compound  space group  system  functional  result  lab value
chromium vanadium oxide (CrV2O6)  P4_2/mnm, no. 136  -  r2SCAN  volume 9.7 Å³ per atom  -
Ni3HgN  Pm-3m  -  r2SCAN  formation energy -0.02 eV per atom  -
rock salt LuS  -  -  PBE  bulk modulus 102 GPa  -
potassium lithium sulfide (KLiS)  F-43m, no. 216  -  PBE  density 1.97 g/cm³; energy above competing phases 292 meV/atom; cohesive energy 2.80 eV/atom  -
strontium nickel oxide (SrNi3O6)  C2/m, no. 12  -  r2SCAN  volume 12.2 Å³ per atom  -
cesium rubidium calcium chloride (Cs5Rb3Ca4Cl16)  Pmc2_1, no. 26  spin polarization neglected  r²SCAN+rVV10  density 2.85 g/cm³; cohesive energy 3.84 eV/atom  -
PbAl2GeO6  R-3  -  r²SCAN+rVV10  volume 11.8 Å³ per atom  -
Li5BO4  P2_1/m, no. 11  -  r²SCAN+rVV10  formation energy -2.25 eV per atom  -
tetragonal Heusler MnRh2Sb  -  -  r2SCAN  formation energy -0.50 eV per atom  -
thallium lutetium sulfide (TlLuS2)  R-3m, no. 166  -  an optimally tuned hybrid with spin-orbit coupling  calculated band gap 1.86 eV  -
yttrium ruthenium palladium silicide (Y2RuPd3Si4)  P-4m2, no. 115  -  r2SCAN  bulk modulus 152 GPa  -
LaInS2  R-3m  -  HSE06  calculated band gap 1.97 eV  -
Ho9Tl7 intermetallic  I-42m, no. 121  -  PBE  formation energy -0.29 eV per atom  -
CuAl2Cl7  C2  -  r²SCAN+rVV10  net magnetic moment 0.00 μB per atom  -
B2 ZnMn  -  -  r2SCAN  density 7.09 g/cm³; cohesive energy 2.46 eV/atom; states at Fermi level 0.38 per eV per atom  -
lithium strontium titanium oxide (Li2SrTiO4)  P3_121, no. 152  -  HSE06  formation energy -2.80 eV per atom  -
gadolinium tungsten boride (GdWB4)  P6/mmm, no. 191  -  r2SCAN  shear modulus 203.8 GPa; Young's modulus 475 GPa  -
MnPbSi2O6  C2, no. 5  -  r²SCAN+U  net magnetic moment 0.00 μB per atom  -
sodium sulfide (NaS3)  C2/c, no. 15  -  PBE  formation energy -0.42 eV per atom  -
Tl2MnF5·H2O  Cmcm, no. 63  -  r²SCAN+U+rVV10  volume 13.8 Å³ per atom  -
Cs5VP2Cl2  P42/m  -  r2SCAN  density 3.27 g/cm³; cohesive energy 2.91 eV/atom  -
LiBO2  Pna2_1, no. 33  -  r2SCAN  calculated least direct gap 6.01 eV  LiBO2 (P21/c): optical gap 7.56 eV (vacuum-UV transmission cutoff)
MgIn2Te4  R-3m  -  r²SCAN with spin-orbit coupling  spin splitting at the valence edge in r2SCAN 0.000 meV; Rashba coefficient of the valence edge in r2SCAN 0.00 eV Å; spin splitting at the conduction edge in r2SCAN 0.000 meV; Rashba coefficient of the conduction edge in r2SCAN 0.00 eV Å; valley splitting of the valence edge in r2SCAN 0.000 meV  -
LiCo5 intermetallic  C2/m, no. 12  -  r2SCAN  largest atomic moment 2.03 μB; magnetisation 1.64 T; size of the spin polarisation at Fermi level 64 %; lead of parallel spins over the best other order 177 meV per magnetic atom  -
cadmium zinc telluride (CdZnTe2)  R3m, no. 160  -  r²SCAN+D3  density 5.75 g/cm³; energy above competing phases 22 meV/atom  -
Ti2FeNi intermetallic  P4/mmm, no. 123  -  r2SCAN  calculated band gap 0.00 eV  -
Rb2Pb(SeO4)2  R-3m  -  r2SCAN  density 5.20 g/cm³; energy above competing phases -16 meV/atom; cohesive energy 3.80 eV/atom  -
lutetium thorium manganese carbide (LuThMn2C2)  P4_222, no. 93  -  PBE  density 9.09 g/cm³; energy above competing phases 97 meV/atom; cohesive energy 5.84 eV/atom; states at Fermi level 0.48 per eV per atom  -
magnesium cadmium rhenium nitride (MgCdRe3N6)  R3, no. 146  -  r2SCAN  volume 11.2 Å³ per atom  -
VHTe2  P6_3/mmc, no. 194  -  HSE06  calculated band gap 1.34 eV  -
tungsten nickel carbide (WNi3C)  Pm-3m, no. 221  -  PBE  calculated band gap 0.00 eV  -
La2MgCo intermetallic  Pnma, no. 62  -  r2SCAN  largest atomic moment 0.26 μB; magnetisation 0.02 T; size of the spin polarisation at Fermi level 0.0 %; lead of parallel spins over the best other order 1 meV per magnetic atom  -